When monoclinic AlPO4 in P21, #4 (-1.2% biaxial strain in the (001) plane) is calculated with HISS, the lowest Γ-point phonon frequency excluding acoustic modes (imaginary reported as negative) is 42.48 cm⁻¹.

When tetragonal Al7Sr2Mg in P-4m2, #115 is calculated with HSE06 (remark: doubtful: it includes the strain energy of another functional's geometry), the formation energy per atom is -0.24 eV per atom.

When Mn2InSn in P4/mmm is calculated with r2SCAN (remark: not the ground state; doubtful), the volume per atom is 19.3 Å3/atom.

We ran r2SCAN+D3(BJ)-ATM on InVO4 in I41/amd and found that its highest zone-center phonon frequency of the computed cell is 932.8 cm⁻¹.

When Ag2HgPbSe2Te2 in Fmm2 is calculated with LDA, the density of states N(E) averaged over approximately EF ± 0.2 eV is 0.281 states/eV per atom.

When SrScInSnO6 in R3 is calculated with MACE-MPA-0 (machine-learned potential), the bulk modulus is 131 GPa.

When monoclinic CuLi5O4 in C2/m, #12 (-1.5% biaxial strain in the (100) plane) is calculated with PBEsol (remark: without LO-TO splitting), the highest optical phonon frequency at Γ is 650 cm⁻¹.

When LiNbO3-type TiZnO3 is calculated with r2SCAN, the volume per atom is 10.3 Å3/atom.

When orthorhombic Ga2S3 in Imm2, #44 is calculated with mTASK, the calculated minimum direct band gap is 3.314 eV. When Ga2S3 (monoclinic, Cc) is measured, the band gap is 3.05 eV (single crystal, 300 K, thermoreflectance).

We ran HSE06 on TaPt in P4/nmm (-1.5% biaxial strain in the (100) plane) and found that its density of states N(E) averaged over approximately EF ± 0.2 eV is 0.331 states/eV per atom, its average electron speed at the Fermi level is 7.252 10⁵ m/s, its E(ε) − E(0) is 6.011 meV per atom and its half-trace of the in-plane stress tensor (compression negative) is -3.919 GPa.

When monoclinic AgBSeS in Cc, #9 is calculated with PBEsol, the volume per atom is 20.5 Å3/atom.

When monoclinic Zn2Mg3S3Se2 in Cm, #8 is calculated with PBEsol, the me* is 0.19 m0.